DFT results

[OFR2] Co3NiTe8 (space group R-3): mean density of states in a window of roughly ±0.4 eV centred on E_F = 0.690 states/eV per atom
[r2SCAN] monoclinic Y2O3 (space group C2/m): mean Y–neighbor distance (6 nearest neighbors) = 2.315 Å
[SCAN+rVV10] tetragonal ScTa2Ga4 (space group I4/mmm): V/N = 16.7 A^3/atom
[optB88-vdW] tetragonal ordered Ta1.25Nb0.75Pt (space group I4mm) (remark: doubtful: it includes the strain energy of another functional's geometry): energy of mixing ΔE_mix (reference states: Nb2Pt and Ta2Pt, both in space group P4/nmm) = -19.29 meV per atom
[MS1] KH (space group R3m): V/N = 23.2 A^3/atom [observed: KH (Fm-3m): volume 23.15 Å³/atom (diffraction)]
[OFR2] trigonal AgInTe2 (space group P3m1): mean density of states in a window of roughly ±0.2 eV centred on E_F = 0.150 states/eV per atom
[PET-OMAD-S (machine-learned potential)] tetragonal CdBe2S3 (space group I-4m2): polycrystalline shear modulus in the Voigt-Reuss-Hill approximation = 38.17 GPa, polycrystalline Young's modulus (Hill) = 98.67 GPa, second-order elastic constant C11 = 135.2 GPa, second-order elastic constant C12 = 31.26 GPa, second-order elastic constant C13 = 62.90 GPa, second-order elastic constant C33 = 134.6 GPa
[MACE-MPA-0 (machine-learned potential)] tetragonal Ba2ScO3Cl (space group P4/nmm): heat of formation = -3.11 eV per atom
[PET-OMat-S (machine-learned potential)] triclinic Li2ScTlS2Se2 (space group P1): bulk modulus B = 31 GPa
[SevenNet-l3i5 (machine-learned potential)] triclinic MnNbVO6 (space group P1): lowest Γ-point phonon frequency excluding acoustic modes (imaginary reported as negative) = 76.24 1/cm
[LDA+U] tetragonal SmIr2Ge2 (space group I4/mmm): net spin moment = 1.20 μ_B/atom
[GW (G0W0@r2SCAN)] trigonal ordered K1.5Na0.5WO4 (space group P-3m1): calculated bandgap = 7.13 eV
[r2SCAN] GeSi5C6 (space group R3): low-frequency dielectric constant = 10.1
[r2SCAN+SOC] tetragonal Rh3CuNi4 (space group P4/mmm): mean density of states in a window of roughly ±0.2 eV centred on E_F = 0.990 states/eV per atom, max. atomic spin moment m_s = 0.952 Bohr magnetons, largest orbital moment magnitude on any atom = 0.067 Bohr magnetons
[PET-OMAD-S (machine-learned potential)] monoclinic PtCu2Al (space group P2/m): bulk modulus B = 167 GPa
[AM05] ilmenite-type ZnSnO3 (space group R-3): calculated minimum vertical band gap = 1.647 eV [observed: optical gap 3.7 eV (at an unstated temperature, by optical absorption)]